According to DFT-PBEsol, SbInF6 (R-3) ((0001) plane strained biaxially by -2.25%) has an E_strain of 1.659 meV per atom and an average in-plane normal stress (+ tensile, − compressive) of -0.179 GPa.
According to DFT-HSE06, Hg3Be2S5 (R3m) (under uniaxial strain of -1% in the [0001] direction) has a calculated band gap of 1.12 eV.
According to rVV10, Cu2ZrO3 (P21/m) (remark: doubtful) has a hole effective mass (harmonic mean over directions) of 3.555 m0.
According to DFT-r2SCAN, Hg3Zn2CdS3Se3 (Cm) has a calculated band gap of 0.35 eV.
At the r²SCAN+SOC level, ZrTaHf6 (Amm2) shows an enthalpy of formation of 0.10 eV atom⁻¹.
At the DFT-HSE06 level, ZnSnSb2 (I-42d) ((110) plane strained biaxially by -2%) shows a mean atomic volume of 30.8 A^3/atom.
At the DFT-r2SCAN level, ZnInGaSe3Te (P1) (under uniaxial strain of -1.2% in the [100] direction) shows a CBM effective mass of 0.16 m0.
At the PET-OMat-S (machine-learned potential) level, Ti2CdCl4 (C2/m) shows an enthalpy of formation of -1.38 eV atom⁻¹.
At the HSE12 level, WCo4Rh4 (Cm) (+2% biaxial strain in the (100) plane) (remark: doubtful: the run may have ended in a false, metastable or unconverged electronic or spin state) shows a DOS near E_F (about ±0.2 eV) of 0.343 states/eV per atom, a spin polarization ratio near the Fermi energy of -29.97 % and a largest local magnetic moment (spin contribution) of 2.450 Bohr magnetons.
At the DFT-r2SCAN level, Zr3AlC (Pm-3m) shows an enthalpy of formation of -0.63 eV atom⁻¹.
At the DFT (LDA) level, C7H6N2 (P21) (at 2 gigapascals) shows a hole effective mass (harmonic mean over directions) of 5.001 m0.
According to DFT-r2SCAN, CaTiP2O8 (C2/m) (+3.6% biaxial strain in the (100) plane, other dimensions held) has a median optical transition energy E_med of 8.655 eV and an average in-plane normal stress (+ tensile, − compressive) of 7.435 GPa.
According to HSE06@PBE, Cs2AgBiBr6 (Fm-3m) (+2.4% biaxial strain in the (001) plane, other dimensions held) has a calculated minimum direct band gap of 3.214 eV. In the lab, Cs2AgBiBr6 (Fm-3m) shows a smallest direct gap of 2.5 eV (film, optical absorption).
According to DFT-HSE06, W4Mo3 (R-3m) has an enthalpy of formation of 0.00 eV atom⁻¹.
According to OFR2, PdAu6Sn (I4/mmm) has an enthalpy of formation of -0.10 eV atom⁻¹.
According to EV93, Pb2MgSe3 (Immm) ((001) plane strained biaxially by +3%, remaining dimensions unchanged) has a CBM effective mass of 0.23 m0.
According to DFT-PBEsol, TiMoCu4Ag2 (P-4m2) has a calculated band gap of 0.00 eV.
At the PET-OMat-S (machine-learned potential) level, RuCo2CuAl4 (I4/mmm) shows an elastic modulus C44 of 122.1 GPa, a Hill-averaged Poisson ratio of 0.273, a polycrystalline longitudinal sound velocity of 6.601 km/s, a speed of sound (shear waves, polycrystal) of 3.689 km/s and a Debye temperature from elastic constants of 526.9 K.
At the DFT-PBEsol level, Mn6CN2 (P-31m) (at 10 gigapascals) shows a calculated band gap of 0.00 eV.
At the DFT-HSE06 level, ordered Zn0.75Hg0.25Se0.5Te0.5 (Amm2) shows a calculated minimum direct band gap of 1.250 eV and a median optical transition energy E_med of 5.489 eV.
At the MS-B86bl level, CuNiO2 (I4122) (+3% biaxial strain in the (100) plane, other dimensions held) shows a DOS near E_F (about ±0.2 eV) of 0.651 states/eV per atom.
At the DFT-PBEsol level, MoCuO4 (Cmmm) (remark: doubtful) shows a mean atomic volume of 11.1 A^3/atom. Measurements on MoCuO4 (P-1) find a volume of 11.13 Å³/atom (diffraction).
At the BEEF-vdW level, Cu2HfTe3 (C2/m) shows a calculated minimum direct band gap of 0.406 eV.
At the r²SCAN+rVV10 level, Nb2MoSe4Te2 (P3m1) (uniaxially strained by -1.5% along [1-100], zero transverse strain) shows a DOS near E_F (about ±0.2 eV) of 0.746 states/eV per atom, an E_strain of 2.708 meV per atom and a σ_uniaxial (tensile > 0) of -2.141 GPa.